Q: What does r²SCAN give for cubic Ca1 S3 Sn1 (Pm-3m, #221) (pressurized to 12 GPa)?
A: The B<sub>0</sub> is 117 GPa.

Q: What does SevenNet-0 (machine-learned potential) give for TaRh3 (P63/mmc)?
A: The B<sub>0</sub> is 248 GPa.

Task: estimate the SevenNet-0 (machine-learned potential) result for Mo12IrRh3 (Fm-3).
Answer: B<sub>0</sub> 275 GPa

Q: What does PBEsol give for cubic Cr1 Ga1 (Pm-3m, #221)?
A: The B<sub>0</sub> is 113 GPa.

Task: estimate the PET-OMat-S (machine-learned potential) result for CrTi2SiC4 (P3m1).
Answer: B<sub>0</sub> 169 GPa

Task: estimate the PET-OMat-S (machine-learned potential) result for Hg3ZnSe2Te2 (R3m).
Answer: B<sub>0</sub> 39 GPa

Q: What does PBEsol give for trigonal Co1 Pd3 Sn4 (P-3m1, #164) (lattice parameters set to CoCu<sub>3</sub>Sn<sub>4</sub> values)?
A: The B<sub>0</sub> is 175 GPa.

Task: estimate the HSE06 result for CuReO4 (I41cd).
Answer: B<sub>0</sub> 35 GPa
In the lab, it shows a bulk modulus of 26 GPa (295 K, synchrotron X-ray diffraction in a diamond anvil cell with helium).

Task: estimate the SevenNet-l3i5 (machine-learned potential) result for tetragonal Cu5 Pd1 V2 (P-4m2, #115).
Answer: B<sub>0</sub> 143 GPa

Q: What does PET-OMat-S (machine-learned potential) give for tetragonal Ni2 Pd5 Sb1 (I4/mmm, #139)?
A: The B<sub>0</sub> is 158 GPa.

Task: estimate the MACE-MPA-0 (machine-learned potential) result for tetragonal Ga4 Mn1 Ru5 (P4/mmm, #123) (lattice parameters set to MnCo<sub>5</sub>Ga<sub>4</sub> values).
Answer: B<sub>0</sub> 399 GPa

Q: What does PET-OMAD-S (machine-learned potential) give for Au2Ag6As (Immm)?
A: The B<sub>0</sub> is 116 GPa.

Task: estimate the PBEsol result for tetragonal Cu1 Pd1 Ti4 (P4/mmm, #123) (lattice parameters set to Zr<sub>4</sub>PdCu values).
Answer: B<sub>0</sub> 44 GPa

Q: What does PET-MAD-S 1.6+D3(BJ) (machine-learned potential) give for C12H4F4I2O2 (P-1)?
A: The B<sub>0</sub> is 10 GPa.

Q: What does MACE-MPA-0 (machine-learned potential) give for orthorhombic La1 P1 Pd2 (Cmmm, #65)?
A: The B<sub>0</sub> is 105 GPa.

Q: What does PET-OMat-S (machine-learned potential) give for tetragonal Ag3 Bi1 Se4 (I-42m, #121)?
A: The B<sub>0</sub> is 44 GPa.

Task: estimate the SevenNet-l3i5 (machine-learned potential) result for ZrRhAl5 (P4/mmm).
Answer: B<sub>0</sub> 105 GPa

Q: What does MACE-MPA-0 (machine-learned potential) give for rhombohedral Al4 B1 N1 P4 (R3m, #160)?
A: The B<sub>0</sub> is 101 GPa.

Q: What does PET-OMat-S (machine-learned potential) give for MgAl2Se4 (Ima2) (C2 order)?
A: The B<sub>0</sub> is 39 GPa.

Task: estimate the PET-OMAD-S (machine-learned potential) result for orthorhombic C2 N4 Ti3 Zr3 (Pmm2, #25).
Answer: B<sub>0</sub> 241 GPa

Q: What does r²SCAN give for monoclinic Cr1 F4 Pb1 (C2/m, #12)?
A: The B<sub>0</sub> is 51 GPa.

Task: estimate the MACE-MPA-0 (machine-learned potential) result for cubic Hf1 O6 Pt1 Sr2 (Fm-3m, #225).
Answer: B<sub>0</sub> 162 GPa

Q: What does PET-OMat-S (machine-learned potential) give for monoclinic Mn1 Ni2 Pd1 Pt2 (P2/m, #10)?
A: The B<sub>0</sub> is 82 GPa.

Q: What does MACE-MPA-0+D3(BJ) (machine-learned potential) give for triclinic Al1 P1 S1 Se3 (P1, #1)?
A: The B<sub>0</sub> is 27 GPa.

Task: estimate the PET-OMAD-S (machine-learned potential) result for Ta2VSiC4 (P3m1).
Answer: B<sub>0</sub> 210 GPa

Task: estimate the PBEsol result for Y2Zn2Pb (P4/mbm).
Answer: B<sub>0</sub> 69 GPa

Task: estimate the optB88-vdW result for cubic Ru3 V1 (Pm-3m, #221).
Answer: B<sub>0</sub> 278 GPa

Task: estimate the PET-OMAD-S (machine-learned potential) result for orthorhombic C1 Hf1 N2 V3 (Imm2, #44).
Answer: B<sub>0</sub> 234 GPa

Q: What does PET-OMat-S (machine-learned potential) give for monoclinic Li8 O16 Se3 W1 (P2, #3)?
A: The B<sub>0</sub> is 73 GPa.

Q: What does MACE-MPA-0 (machine-learned potential) give for tetragonal In1 Pd6 V1 (P4/mmm, #123)?
A: The B<sub>0</sub> is 155 GPa.

Q: What does SevenNet-0 (machine-learned potential) give for rhombohedral Ga1 Mg2 O8 Sc3 (R-3m, #166)?
A: The B<sub>0</sub> is 143 GPa.

Q: What does GFN1-xTB (tight binding) give for lonsdaleite silicon?
A: The B<sub>0</sub> is 83 GPa.
When Si (diamond, Fd-3m) is measured, the bulk modulus is 97.83 GPa (single crystal, from stiffness constants).